Relaxed structures from a DFT study of Cu on In's site in InP (F-43m)

They can include metastable forms and reference structures, such as a clean host or a free molecule. Learned potentials proposed many of the starting structures, and made any amorphous part.

A periodic cell (CuIn26P27, charge -2), relaxed in r2SCAN+rVV10 with forces of up to 0.15 eV/Å left:
54
Lattice="-8.8286 0 8.8286 0 8.8286 8.8286 -8.8286 8.8286 0" pbc="T T T"
P -4.415 4.425 4.414
P -7.363 7.36 4.392
P -10.306 10.303 4.405
In -2.935 2.959 5.891
In -5.892 5.911 5.886
In -8.83 8.831 5.87
P -7.351 4.405 7.352
P -10.302 7.35 7.355
P -4.396 7.358 7.362
P -13.25 10.304 7.35
P -7.355 10.299 7.355
P -10.295 13.266 7.361
In -8.829 5.872 8.827
In -11.785 8.832 8.826
In -5.873 8.831 8.829
In -8.829 11.788 8.827
Cu -8.82 17.631 8.837
In -14.775 11.714 8.874
In -11.718 14.774 8.891
P -16.341 10.163 10.142
P -10.179 16.326 10.176
P -10.305 4.407 10.307
P -13.262 7.36 10.294
P -7.355 7.351 10.303
P -10.3 10.299 10.302
P -4.407 10.303 10.307
P -13.247 13.231 10.285
P -7.362 13.266 10.295
In -14.783 8.9 11.701
In -17.61 11.715 11.709
In -8.896 14.774 11.715
In -11.724 17.614 11.721
In -11.77 5.912 11.768
In -8.828 8.832 11.786
In -11.787 11.778 11.789
In -5.896 11.788 11.763
In -14.707 14.699 11.779
P -13.24 10.266 13.246
P -16.201 13.232 13.238
P -13.242 16.186 13.244
P -10.294 7.359 13.264
P -7.35 10.303 13.253
P -10.28 13.228 13.252
In -14.697 11.779 14.698
In -11.779 14.695 14.706
In -11.699 8.898 14.789
In -8.879 11.708 14.782
In -17.593 14.775 14.769
In -14.762 17.614 14.762
P -13.234 13.228 16.206
P -16.307 16.327 16.309
P -10.133 10.149 16.357
In -11.706 11.71 17.611
In -14.768 14.774 17.591

A periodic cell (CuIn26P27), relaxed in r2SCAN+rVV10 with forces of up to 0.14 eV/Å left:
54
Lattice="-8.8286 0 8.8286 0 8.8286 8.8286 -8.8286 8.8286 0" pbc="T T T"
Cu -8.817 8.827 0.01
In -2.874 0.005 2.877
In -5.884 2.943 2.943
P -4.416 4.401 4.413
P -7.354 7.352 4.401
P -10.284 10.295 4.401
In -5.956 0.005 5.95
In -2.948 2.943 5.881
In -11.779 5.898 5.88
In -5.884 5.905 5.881
In -8.819 8.829 5.879
P -7.357 4.405 7.355
P -10.3 7.357 7.357
P -4.4 7.351 7.353
P -13.259 10.294 7.372
P -7.348 10.296 7.351
P -10.303 13.224 7.353
In -8.829 5.889 8.828
In -11.78 8.829 8.836
In -5.878 8.828 8.82
In -8.829 11.77 8.828
In -11.724 14.758 8.845
In -14.771 11.751 8.872
P -16.331 10.155 10.159
P -10.149 16.275 10.153
P -10.3 4.406 10.303
P -13.259 7.354 10.303
P -7.357 7.357 10.301
P -10.308 10.297 10.306
P -4.399 10.293 10.286
P -13.243 13.245 10.296
P -7.356 13.227 10.302
In -14.769 8.892 11.719
In -17.609 11.753 11.719
In -8.851 14.754 11.73
In -11.778 5.905 11.771
In -5.878 5.902 11.777
In -8.839 8.83 11.778
In -11.786 11.782 11.785
P -13.238 10.272 13.247
P -16.185 13.245 13.244
P -10.296 13.242 13.247
P -13.241 16.213 13.244
P -10.304 7.35 13.255
P -7.372 10.296 13.256
In -14.697 11.782 14.703
In -11.71 8.89 14.772
In -8.879 11.745 14.772
In -17.638 14.755 14.756
P -13.237 13.243 16.195
P -10.142 10.141 16.341
P -16.337 16.276 16.331
In -11.71 11.744 17.613
In -14.762 14.757 17.636

A periodic cell (CuIn26P27, atomic moments summing to 1.2 μB), relaxed in r2SCAN+rVV10 with forces of up to 0.18 eV/Å left:
54
Lattice="-8.8286 0 8.8286 0 8.8286 8.8286 -8.8286 8.8286 0" pbc="T T T"
In -2.917 0.004 2.916
In -5.892 2.967 2.936
In -8.852 5.95 2.909
P -4.414 4.418 4.415
P -7.352 7.359 4.418
P -10.301 10.296 4.425
In -5.914 0.004 5.911
In -2.939 2.971 5.889
In -5.892 5.889 5.89
In -8.826 8.829 5.891
P -7.364 4.387 7.359
P -10.298 7.346 7.359
P -4.417 7.361 7.354
P -13.232 10.295 7.356
P -7.358 10.302 7.361
P -10.291 13.263 7.364
Cu -8.827 0.009 8.828
In -8.83 5.875 8.828
In -14.749 5.95 8.809
In -2.905 5.955 8.843
In -11.765 8.83 8.832
In -5.891 8.829 8.828
In -14.759 11.715 8.841
In -8.826 11.787 8.831
P -16.304 10.122 10.182
P -10.179 16.331 10.19
P -10.296 4.387 10.295
P -7.36 7.345 10.299
P -13.237 7.359 10.305
P -10.295 10.302 10.299
P -4.421 10.296 10.301
P -13.243 13.234 10.285
P -7.361 13.264 10.297
In -14.739 8.865 11.746
In -17.64 11.715 11.728
In -11.766 5.889 11.766
In -8.829 8.83 11.768
In -11.772 11.781 11.774
In -14.716 14.706 11.768
P -10.303 7.36 13.242
P -13.241 10.294 13.244
P -7.356 10.298 13.237
P -16.199 13.234 13.242
P -10.285 13.236 13.243
P -13.243 16.176 13.244
In -11.739 8.872 14.746
In -14.711 11.781 14.714
In -11.771 14.705 14.715
In -8.808 5.954 14.751
In -8.861 11.714 14.756
P -13.241 13.236 16.201
P -10.172 10.126 16.315
P -16.294 16.33 16.307
In -11.73 11.714 17.63

A periodic cell (CuIn26P27, charge -1, atomic moments summing to 0.6 μB), relaxed in r2SCAN+rVV10 with forces of up to 0.18 eV/Å left:
54
Lattice="-8.8286 0 8.8286 0 8.8286 8.8286 -8.8286 8.8286 0" pbc="T T T"
Cu -8.82 8.825 0.005
In -5.89 2.952 2.939
P -4.421 4.422 4.41
P -7.363 7.363 4.393
P -10.298 10.305 4.4
In -2.952 2.953 5.878
In -5.893 5.915 5.879
In -8.829 8.834 5.871
P -7.359 4.416 7.35
P -10.305 7.361 7.352
P -4.401 7.36 7.352
P -13.259 10.304 7.361
P -7.356 10.301 7.351
P -10.306 13.24 7.352
In -8.834 5.888 8.825
In -11.786 8.834 8.828
In -5.88 8.832 8.819
In -8.834 11.778 8.826
In -5.949 2.915 8.866
In -11.73 14.761 8.855
P -16.339 10.171 10.15
P -10.165 16.292 10.157
P -10.308 4.415 10.299
P -13.266 7.364 10.296
P -7.359 7.36 10.299
P -10.309 10.3 10.303
P -4.407 10.303 10.29
P -13.248 13.243 10.29
P -7.361 13.243 10.297
In -2.886 8.823 11.705
In -14.782 8.899 11.707
In -17.62 11.744 11.711
In -8.868 14.761 11.722
In -11.781 5.914 11.765
In -5.882 5.891 11.775
In -8.838 8.832 11.78
In -11.788 11.782 11.785
P -13.243 10.274 13.242
P -16.195 13.242 13.239
P -10.291 13.243 13.246
P -13.246 16.21 13.241
P -10.306 7.359 13.256
P -7.368 10.304 13.251
In -14.701 11.78 14.698
In -11.783 14.716 14.705
In -5.954 8.822 14.772
In -11.709 8.896 14.775
In -8.877 11.737 14.773
In -17.631 14.759 14.754
P -13.242 13.242 16.196
P -10.145 10.157 16.34
P -16.332 16.291 16.32
In -11.713 11.735 17.61
In -14.766 14.761 17.62

A periodic cell (CuIn26P27, charge +2), relaxed in r2SCAN+rVV10 with forces of up to 0.14 eV/Å left:
54
Lattice="-8.8286 0 8.8286 0 8.8286 8.8286 -8.8286 8.8286 0" pbc="T T T"
In -2.93 0.015 2.928
In -5.893 2.98 2.937
In -8.838 5.963 2.917
In -8.822 11.714 2.909
P -4.412 4.414 4.417
P -7.351 7.356 4.43
P -10.3 10.288 4.432
In -5.9 0.013 5.896
In -2.937 2.981 5.89
In -11.767 5.877 5.891
In -5.894 5.881 5.893
In -8.827 8.833 5.904
P -7.371 4.371 7.367
P -10.297 7.336 7.359
P -4.428 7.362 7.354
P -13.225 10.287 7.357
P -7.362 10.303 7.363
P -10.288 13.27 7.368
Cu -8.825 0.021 8.829
In -8.831 5.878 8.828
In -14.742 5.964 8.822
In -2.911 5.97 8.829
In -11.752 8.833 8.83
In -5.905 8.835 8.83
In -14.749 11.714 8.829
In -2.916 11.715 8.813
In -8.825 11.796 8.832
P -16.295 10.088 10.191
P -10.173 16.348 10.188
P -10.29 4.371 10.289
P -7.362 7.338 10.297
P -13.225 7.357 10.305
P -10.293 10.304 10.295
P -4.428 10.289 10.303
P -13.241 13.232 10.284
P -7.362 13.269 10.294
In -11.765 5.882 11.765
In -5.894 5.879 11.762
In -8.828 8.835 11.755
In -14.722 8.853 11.764
In -11.765 11.787 11.764
P -10.305 7.362 13.232
P -13.243 10.304 13.241
P -7.354 10.29 13.231
P -16.199 13.232 13.245
P -10.286 13.232 13.238
P -13.242 16.157 13.242
In -8.822 5.969 14.743
In -11.758 8.869 14.729
In -8.85 11.713 14.743
In -14.721 11.787 14.721
P -13.245 13.232 16.199
P -10.177 10.095 16.311
P -16.298 16.347 16.312

A periodic cell (CuIn26P27, charge +2, atomic moments summing to 1.2 μB), relaxed in r2SCAN+rVV10 with forces of up to 0.14 eV/Å left:
54
Lattice="-8.8286 0 8.8286 0 8.8286 8.8286 -8.8286 8.8286 0" pbc="T T T"
In -2.788 2.859 0.196
Cu -8.602 8.384 0.225
In -6.269 8.765 2.565
In -5.848 2.895 2.982
In -11.696 8.746 2.975
P -7.466 7.351 4.328
P -4.424 4.451 4.404
P -10.312 10.332 4.399
In -3.395 8.642 5.435
In -5.888 5.995 5.8
In -2.957 2.982 5.869
In -8.872 8.842 5.857
In -5.93 11.75 5.856
In -8.634 2.854 6.045
In -14.681 8.744 5.958
In -8.837 14.773 5.957
P -7.317 4.581 7.338
P -10.329 7.358 7.328
P -13.255 10.33 7.341
P -7.383 10.278 7.33
P -4.407 7.411 7.361
P -10.304 13.236 7.353
P -9.361 1.553 8.302
In -5.837 3.087 8.745
In -8.82 6.005 8.836
In -11.8 8.842 8.785
In -5.9 8.892 8.828
In -8.847 11.75 8.81
In -5.847 14.528 8.781
In -11.696 14.775 8.824
P -16.602 10.565 9.877
P -13.334 7.357 10.191
P -10.32 4.584 10.34
P -7.332 7.408 10.327
P -10.328 10.277 10.274
P -7.341 13.127 10.316
P -13.221 13.302 10.298
P -10.167 16.147 10.306
P -4.362 10.215 10.359
In -11.8 11.749 11.729
In -8.909 3.088 11.814
In -5.873 5.934 11.783
In -11.86 5.997 11.766
In -8.83 8.891 11.758
In -8.877 14.523 11.815
P -13.564 10.3 12.922
P -10.3 7.412 13.249
P -7.297 10.215 13.294
P -16.188 13.303 13.263
P -13.175 16.1 13.307
P -10.285 13.003 13.37
In -11.728 14.59 14.758
P -13.119 13.006 16.201
P -16.184 16.148 16.312

A periodic cell (CuIn26P27, charge +1, atomic moments summing to 0.6 μB), relaxed in r2SCAN+rVV10 with forces of up to 0.18 eV/Å left:
54
Lattice="-8.8286 0 8.8286 0 8.8286 8.8286 -8.8286 8.8286 0" pbc="T T T"
In -2.913 0.017 2.906
In -5.894 2.967 2.935
In -8.848 5.952 2.907
P -4.418 4.41 4.412
P -7.354 7.355 4.416
P -10.297 10.293 4.418
In -5.923 0.017 5.913
In -2.943 2.97 5.884
In -5.893 5.891 5.887
In -8.825 8.833 5.89
P -7.369 4.385 7.358
P -10.301 7.348 7.355
P -4.42 7.359 7.35
P -13.238 10.291 7.359
P -7.36 10.304 7.355
P -10.296 13.254 7.359
Cu -8.829 0.024 8.824
In -8.834 5.884 8.823
In -14.754 5.953 8.812
In -2.905 5.958 8.834
In -11.767 8.832 8.832
In -5.897 8.835 8.821
In -14.759 11.73 8.841
In -8.829 11.79 8.828
P -16.31 10.118 10.176
P -10.167 16.327 10.174
P -10.298 4.385 10.288
P -7.364 7.348 10.293
P -13.24 7.355 10.303
P -10.302 10.304 10.296
P -4.421 10.293 10.292
P -13.244 13.239 10.285
P -7.361 13.256 10.296
In -14.743 8.867 11.745
In -17.64 11.731 11.727
In -11.771 5.891 11.765
In -5.89 5.891 11.764
In -8.836 8.834 11.761
In -11.776 11.787 11.771
P -10.307 7.358 13.237
P -13.245 10.293 13.238
P -7.366 10.295 13.237
P -16.197 13.239 13.241
P -10.293 13.241 13.238
P -13.246 16.184 13.239
In -8.818 5.956 14.747
In -11.745 8.876 14.739
In -8.867 11.729 14.749
In -14.713 11.787 14.709
In -11.776 14.718 14.711
P -13.246 13.241 16.194
P -10.173 10.12 16.311
P -16.312 16.327 16.316
In -11.736 11.728 17.622

A periodic cell (CuIn63P64, atomic moments summing to 1.2 μB), relaxed in r2SCAN+rVV10:
128
Lattice="-11.7714 0 11.7714 0 11.7714 11.7714 -11.7714 11.7714 0" pbc="T T T"
In -8.837 5.91 2.935
In -11.79 8.904 2.899
P -4.414 4.41 4.414
P -7.356 7.36 4.416
P -10.289 10.305 4.41
P -13.24 13.236 4.409
In -5.887 0.008 5.885
In -2.934 2.947 5.882
In -11.774 5.89 5.887
In -5.886 5.891 5.885
In -14.709 8.832 5.886
In -8.832 8.834 5.884
In -11.765 11.769 5.88
In -5.886 11.772 5.885
In -8.827 14.714 5.885
P -7.357 4.41 7.358
P -10.296 7.351 7.363
P -4.414 7.361 7.357
P -13.238 10.301 7.361
P -7.358 10.297 7.359
P -16.183 13.247 7.36
P -10.302 13.243 7.358
P -13.243 16.192 7.363
In -5.89 2.947 8.836
In -8.841 5.866 8.838
In -2.933 5.912 8.837
In -17.658 8.833 8.835
In -11.772 8.825 8.831
In -5.882 8.836 8.832
In -14.711 11.774 8.831
In -8.828 11.776 8.828
In -11.768 14.72 8.831
P -10.311 4.374 10.305
P -13.239 7.347 10.304
P -7.364 7.352 10.294
P -16.181 10.301 10.305
P -10.3 10.3 10.298
P -4.405 10.31 10.291
P -19.135 13.236 10.303
P -13.241 13.246 10.302
P -7.357 13.244 10.302
P -16.179 16.192 10.299
P -10.305 16.196 10.306
P -13.236 19.163 10.306
Cu -11.773 0.031 11.769
In -17.656 5.89 11.77
In -11.773 5.864 11.771
In -5.888 5.89 11.771
In -14.711 8.825 11.771
In -8.833 8.827 11.77
In -20.646 8.905 11.755
In -2.892 8.91 11.788
In -17.663 11.769 11.777
In -11.771 11.773 11.771
In -5.88 11.77 11.767
In -20.655 14.645 11.797
In -14.711 14.721 11.774
In -8.83 14.721 11.769
In -11.769 17.688 11.773
P -22.182 13.068 13.134
P -13.11 22.217 13.125
P -13.237 4.373 13.233
P -10.307 7.349 13.237
P -16.179 7.351 13.247
P -13.244 10.3 13.243
P -7.362 10.302 13.238
P -16.184 13.242 13.241
P -10.302 13.247 13.241
P -4.407 13.237 13.238
P -19.146 16.161 13.234
P -13.236 16.196 13.237
P -7.362 16.192 13.244
P -16.165 19.154 13.23
P -10.302 19.16 13.242
P -19.132 10.306 13.254
In -14.704 5.866 14.703
In -8.835 5.877 14.708
In -17.658 8.834 14.711
In -11.773 8.827 14.71
In -5.886 8.834 14.707
In -20.628 11.809 14.687
In -14.714 11.776 14.715
In -8.832 11.775 14.711
In -23.515 14.645 14.662
In -17.658 14.714 14.714
In -11.774 14.721 14.714
In -5.882 14.718 14.704
In -14.707 17.674 14.708
In -14.672 23.533 14.67
P -13.248 7.352 16.18
P -16.183 10.297 16.185
P -10.305 10.301 16.181
P -19.131 13.24 16.183
P -13.241 13.244 16.186
P -7.36 13.248 16.184
P -22.079 16.161 16.169
P -16.182 16.194 16.178
P -10.299 16.193 16.181
P -19.131 19.124 16.181
P -13.23 19.152 16.168
P -16.171 22.074 16.172
In -11.77 5.89 17.655
In -14.709 8.837 17.661
In -8.834 8.833 17.655
In -11.776 11.771 17.663
In -14.717 14.717 17.657
In -8.839 14.718 17.661
In -17.657 17.659 17.657
P -13.251 10.311 19.138
P -16.186 13.241 19.128
P -10.305 13.238 19.137
P -19.135 16.194 19.133
P -13.236 16.166 19.141
P -16.185 19.127 19.131
P -22.083 19.154 19.148
P -19.143 22.074 19.142
In -11.752 8.909 20.648
In -14.684 11.822 20.629
In -11.813 14.648 20.647
In -17.656 14.716 20.598
In -14.713 17.648 20.602
In -20.606 17.674 20.607
In -20.645 23.534 20.641
P -16.172 16.165 22.079
P -19.147 19.153 22.086
P -13.127 13.075 22.185
P -22.191 22.217 22.202
In -14.666 14.646 23.504

A periodic cell (CuIn63P64, charge +1, atomic moments summing to 0.6 μB), relaxed in r2SCAN+rVV10:
128
Lattice="-11.7714 0 11.7714 0 11.7714 11.7714 -11.7714 11.7714 0" pbc="T T T"
In -2.897 0 2.897
In -8.834 5.902 2.939
In -2.936 5.87 2.934
In -5.886 8.83 2.945
In -11.783 8.902 2.899
P -4.411 4.402 4.413
P -7.354 7.351 4.418
P -10.285 10.3 4.413
P -13.233 13.233 4.409
In -5.886 0.009 5.885
In -11.774 5.893 5.886
In -5.885 5.884 5.887
In -14.705 8.837 5.886
In -8.827 8.83 5.887
In -2.943 8.832 5.888
In -11.761 11.767 5.883
In -5.887 11.771 5.885
In -14.705 14.717 5.885
In -8.827 14.716 5.887
P -7.359 4.402 7.361
P -10.297 7.35 7.364
P -4.414 7.353 7.358
P -13.236 10.301 7.363
P -7.357 10.296 7.36
P -16.181 13.241 7.362
P -10.299 13.242 7.359
P -13.24 16.188 7.363
In -8.838 5.87 8.835
In -2.935 5.904 8.836
In -17.659 8.838 8.839
In -11.77 8.827 8.833
In -5.882 8.833 8.829
In -14.708 11.774 8.835
In -8.827 11.775 8.829
In -17.659 14.717 8.838
In -11.767 14.719 8.832
In -8.836 17.674 8.838
P -10.311 4.376 10.306
P -13.241 7.348 10.302
P -7.364 7.351 10.296
P -16.18 10.301 10.308
P -10.3 10.3 10.299
P -4.404 10.306 10.287
P -19.135 13.232 10.31
P -13.239 13.245 10.303
P -7.356 13.242 10.3
P -16.18 16.187 10.303
P -10.305 16.192 10.307
P -13.238 19.153 10.303
Cu -11.772 0.041 11.77
In -17.658 5.893 11.77
In -11.773 5.873 11.771
In -5.886 5.893 11.771
In -14.71 8.827 11.773
In -8.834 8.829 11.769
In -20.648 8.903 11.763
In -2.89 8.909 11.783
In -17.661 11.767 11.783
In -11.771 11.774 11.772
In -5.882 11.768 11.762
In -20.651 14.656 11.798
In -14.71 14.718 11.776
In -8.83 14.719 11.768
In -11.77 17.684 11.774
P -22.184 13.064 13.132
P -13.101 22.214 13.117
P -13.236 4.376 13.233
P -10.305 7.35 13.239
P -16.179 7.35 13.246
P -13.244 10.3 13.243
P -7.364 10.302 13.236
P -16.184 13.241 13.243
P -10.303 13.246 13.241
P -4.405 13.234 13.232
P -19.145 16.164 13.238
P -13.236 16.192 13.239
P -7.36 16.187 13.242
P -10.3 19.15 13.245
P -16.163 19.155 13.232
P -19.132 10.301 13.258
In -8.831 5.886 14.711
In -11.774 8.828 14.71
In -5.886 8.839 14.704
In -20.628 11.811 14.69
In -14.714 11.775 14.716
In -8.835 11.775 14.709
In -23.514 14.657 14.665
In -17.657 14.715 14.716
In -11.775 14.719 14.713
In -5.883 14.717 14.704
In -14.706 17.673 14.707
P -13.247 7.35 16.18
P -16.184 10.296 16.186
P -10.307 10.301 16.18
P -19.13 13.24 16.184
P -13.243 13.243 16.187
P -7.361 13.242 16.183
P -22.075 16.165 16.17
P -16.183 16.196 16.18
P -10.302 16.188 16.183
P -19.127 19.131 16.185
P -13.231 19.153 16.166
P -16.168 22.074 16.169
In -11.77 5.893 17.657
In -8.838 8.838 17.655
In -11.781 11.769 17.661
In -14.718 14.718 17.656
In -8.84 14.717 17.66
In -17.657 17.662 17.657
P -13.256 10.305 19.137
P -16.187 13.241 19.127
P -10.311 13.235 19.137
P -19.134 16.196 19.133
P -13.24 16.169 19.14
P -16.188 19.134 19.128
P -19.146 22.074 19.146
P -22.082 19.154 19.15
In -11.758 8.908 20.649
In -14.686 11.824 20.627
In -8.876 11.772 20.644
In -17.658 14.717 20.597
In -11.814 14.659 20.645
In -14.716 17.656 20.599
P -16.174 16.168 22.075
P -19.15 19.154 22.085
P -13.124 13.071 22.188
P -22.2 22.214 22.211
In -14.668 14.658 23.503

A periodic cell (CuIn63P64, charge -2), relaxed in r2SCAN+rVV10:
128
Lattice="-11.7714 0 11.7714 0 11.7714 11.7714 -11.7714 11.7714 0" pbc="T T T"
P -4.415 4.419 4.414
P -7.359 7.364 4.412
P -10.305 10.304 4.389
P -13.244 13.243 4.388
In -2.931 2.935 5.869
In -5.886 5.894 5.885
In -8.843 8.846 5.868
In -11.776 11.772 5.857
P -13.245 10.3 7.349
P -10.304 13.241 7.349
P -7.357 4.419 7.357
P -10.296 7.359 7.354
P -4.413 7.364 7.359
P -7.358 10.298 7.356
P -16.189 13.252 7.354
P -13.249 16.191 7.356
In -5.902 2.936 8.84
In -8.841 5.875 8.84
In -11.777 8.825 8.824
In -5.87 8.846 8.842
In -14.721 11.77 8.822
In -8.826 11.778 8.825
In -11.769 14.721 8.823
In -14.701 17.68 8.841
P -10.3 4.392 10.301
P -13.241 7.349 10.302
P -7.355 7.359 10.295
P -16.193 10.3 10.298
P -10.299 10.298 10.298
P -4.39 10.303 10.305
P -19.153 13.243 10.299
P -13.245 13.245 10.297
P -7.35 13.24 10.305
P -16.186 16.191 10.293
P -10.302 16.193 10.301
P -13.24 19.157 10.304
In -11.771 5.857 11.772
In -14.719 8.825 11.766
In -8.825 8.825 11.777
In -17.685 11.772 11.767
In -11.772 11.773 11.771
In -5.858 11.771 11.777
In -20.672 14.643 11.826
In -14.72 14.72 11.774
In -8.824 14.72 11.768
In -17.659 17.657 11.779
In -11.772 17.686 11.771
In -14.648 20.669 11.829
Cu -11.773 23.538 11.772
P -22.213 13.099 13.1
P -13.106 22.207 13.106
P -13.243 4.391 13.243
P -10.301 7.349 13.242
P -16.188 7.359 13.248
P -19.154 10.304 13.238
P -13.244 10.299 13.245
P -7.35 10.3 13.245
P -16.193 13.241 13.239
P -10.298 13.245 13.246
P -4.39 13.243 13.245
P -19.142 16.17 13.227
P -13.242 16.193 13.242
P -7.358 16.191 13.249
P -16.174 19.139 13.231
P -10.304 19.157 13.239
In -20.671 11.828 14.643
In -23.488 14.643 14.642
In -11.83 20.668 14.647
In -14.647 23.486 14.646
In -14.703 5.875 14.702
In -17.674 8.847 14.701
In -11.767 8.825 14.719
In -14.718 11.778 14.718
In -8.823 11.77 14.721
In -17.672 14.715 14.716
In -11.775 14.72 14.72
In -5.871 14.707 14.703
In -20.599 17.639 14.716
In -14.719 17.668 14.719
In -8.843 17.679 14.701
In -17.644 20.595 14.72
P -13.248 7.359 16.189
P -16.186 10.298 16.186
P -10.298 10.3 16.194
P -19.142 13.228 16.173
P -13.238 13.24 16.195
P -7.355 13.251 16.189
P -22.087 16.17 16.172
P -16.184 16.178 16.186
P -10.294 16.19 16.186
P -19.13 19.124 16.185
P -13.231 19.139 16.174
P -16.173 22.084 16.174
In -20.599 14.715 17.642
In -14.719 20.595 17.644
In -14.701 8.846 17.674
In -17.657 11.78 17.658
In -11.767 11.771 17.687
In -14.715 14.714 17.674
In -8.841 14.707 17.674
In -23.535 17.658 17.656
In -17.657 17.652 17.658
In -11.779 17.657 17.659
In -20.595 20.595 17.671
In -17.658 23.536 17.657
P -16.172 13.227 19.143
P -19.129 16.178 19.131
P -13.227 16.169 19.143
P -22.084 19.139 19.142
P -16.183 19.124 19.132
P -19.141 22.084 19.142
P -13.239 10.303 19.154
P -10.299 13.242 19.155
In -17.642 14.714 20.6
In -14.715 17.639 20.6
In -20.595 17.669 20.596
In -17.671 20.595 20.595
In -14.643 11.827 20.672
In -11.825 14.643 20.673
In -23.485 20.669 20.668
In -20.668 23.486 20.669
P -16.171 16.169 22.088
P -19.14 19.139 22.084
P -13.1 13.099 22.214
P -22.209 22.209 22.21
In -14.642 14.642 23.49
In -17.656 17.657 23.535
In -20.668 20.669 23.485

A periodic cell (CuIn63P64, charge -1, atomic moments summing to 0.7 μB), relaxed in r2SCAN+rVV10:
128
Lattice="-11.7714 0 11.7714 0 11.7714 11.7714 -11.7714 11.7714 0" pbc="T T T"
P -4.412 4.413 4.411
P -7.358 7.354 4.412
P -10.302 10.304 4.394
P -13.236 13.246 4.392
In -2.935 2.932 5.87
In -11.775 5.887 5.887
In -5.885 5.883 5.884
In -8.833 8.839 5.872
In -11.772 11.775 5.865
P -10.299 13.243 7.348
P -7.36 4.412 7.36
P -10.297 7.361 7.356
P -4.413 7.353 7.357
P -13.242 10.307 7.351
P -7.355 10.3 7.356
P -16.189 13.248 7.355
P -13.246 16.182 7.35
In -8.836 5.879 8.836
In -11.775 8.833 8.826
In -5.87 8.839 8.833
In -14.719 11.773 8.826
In -8.824 11.779 8.825
In -17.676 14.7 8.838
In -11.768 14.717 8.823
In -14.708 17.657 8.833
P -10.305 4.404 10.307
P -13.243 7.361 10.301
P -7.355 7.361 10.297
P -16.193 10.306 10.301
P -10.297 10.304 10.298
P -4.391 10.303 10.302
P -19.16 13.238 10.307
P -13.244 13.246 10.297
P -7.346 13.242 10.3
P -16.193 16.181 10.297
P -10.297 16.187 10.298
P -13.239 19.134 10.294
Cu -11.755 0.024 11.772
In -17.654 5.886 11.768
In -11.773 5.881 11.775
In -5.885 5.888 11.775
In -14.72 8.832 11.77
In -8.825 8.833 11.775
In -17.682 11.77 11.772
In -11.772 11.775 11.772
In -5.862 11.773 11.773
In -20.666 14.661 11.814
In -14.719 14.714 11.775
In -8.822 14.716 11.768
In -11.77 17.668 11.77
In -14.641 20.659 11.797
P -22.217 13.127 13.129
P -13.099 22.209 13.104
P -13.241 4.408 13.243
P -16.188 7.361 13.247
P -10.299 7.361 13.244
P -19.155 10.298 13.237
P -13.245 10.302 13.245
P -7.35 10.306 13.243
P -16.196 13.241 13.242
P -10.297 13.245 13.244
P -4.389 13.244 13.236
P -19.147 16.177 13.236
P -13.243 16.187 13.243
P -7.35 16.181 13.246
P -10.295 19.134 13.24
P -16.165 19.15 13.228
In -11.796 20.657 14.646
In -14.644 23.517 14.646
In -14.707 5.882 14.707
In -17.672 8.84 14.706
In -11.769 8.832 14.72
In -20.662 11.815 14.65
In -14.718 11.777 14.718
In -8.825 11.772 14.719
In -23.501 14.678 14.663
In -17.667 14.719 14.716
In -11.775 14.714 14.719
In -5.869 14.703 14.706
In -20.595 17.662 14.721
In -14.714 17.669 14.714
In -8.833 17.657 14.708
In -17.641 20.608 14.714
P -13.247 7.36 16.188
P -16.188 10.299 16.187
P -10.299 10.305 16.193
P -19.145 13.235 16.171
P -13.242 13.241 16.196
P -7.354 13.247 16.188
P -22.075 16.183 16.175
P -16.186 16.192 16.188
P -10.298 16.181 16.192
P -19.125 19.144 16.188
P -13.228 19.149 16.167
P -16.164 22.09 16.166
In -20.597 14.722 17.649
In -14.714 20.608 17.644
In -11.768 5.888 17.656
In -14.707 8.839 17.67
In -17.655 11.781 17.658
In -11.771 11.768 17.681
In -14.715 14.719 17.668
In -8.838 14.7 17.674
In -17.658 17.668 17.66
In -20.6 20.606 17.674
In -17.655 23.539 17.656
P -16.167 13.234 19.148
P -19.127 16.191 19.131
P -13.235 16.175 19.149
P -22.082 19.137 19.137
P -16.187 19.144 19.128
P -19.144 22.09 19.145
P -13.237 10.296 19.153
P -10.306 13.237 19.158
In -17.645 14.721 20.6
In -20.598 17.672 20.599
In -14.719 17.661 20.598
In -17.674 20.607 20.602
In -14.644 11.814 20.664
In -11.812 14.659 20.668
In -23.495 20.649 20.658
In -20.671 23.497 20.671
P -16.17 16.18 22.078
P -19.136 19.137 22.084
P -13.118 13.12 22.222
P -22.214 22.184 22.214
In -14.655 14.673 23.504
In -20.659 20.649 23.496

A periodic cell (CuIn26P27, charge +2), relaxed in HSE06 with forces of up to 0.16 eV/Å left:
54
Lattice="-8.8286 0 8.8286 0 8.8286 8.8286 -8.8286 8.8286 0" pbc="T T T"
In -2.944 0.027 2.943
In -5.894 2.98 2.936
In -8.83 5.964 2.92
In -8.831 11.714 2.917
P -4.413 4.411 4.416
P -7.348 7.354 4.435
P -10.301 10.287 4.437
In -5.886 0.025 5.883
In -2.937 2.982 5.891
In -11.765 5.878 5.893
In -5.893 5.875 5.894
In -8.825 8.832 5.906
In -5.894 11.786 5.895
P -7.374 4.366 7.369
P -10.296 7.338 7.36
P -4.432 7.362 7.351
P -13.22 10.285 7.356
P -7.362 10.304 7.364
P -10.287 13.271 7.368
Cu -8.827 0.03 8.827
In -8.831 5.879 8.828
In -14.739 5.966 8.83
In -2.913 5.97 8.819
In -11.75 8.832 8.832
In -5.906 8.835 8.829
In -14.741 11.714 8.82
In -2.923 11.717 8.817
In -8.824 11.797 8.833
P -16.273 10.079 10.215
P -10.192 16.354 10.208
P -10.288 4.365 10.285
P -7.362 7.339 10.296
P -13.22 7.355 10.308
P -10.292 10.304 10.295
P -4.431 10.288 10.302
P -13.239 13.233 10.287
P -7.362 13.273 10.295
In -11.763 5.876 11.766
In -5.895 5.88 11.761
In -14.706 8.839 11.78
In -8.829 8.835 11.753
In -11.762 11.786 11.763
P -10.307 7.362 13.228
P -13.244 10.312 13.241
P -7.355 10.289 13.228
P -16.198 13.234 13.247
P -10.288 13.236 13.236
P -13.242 16.151 13.242
In -8.831 5.969 14.74
In -11.772 8.858 14.714
In -8.846 11.715 14.736
P -13.248 13.235 16.197
P -10.201 10.088 16.286
P -16.278 16.352 16.293
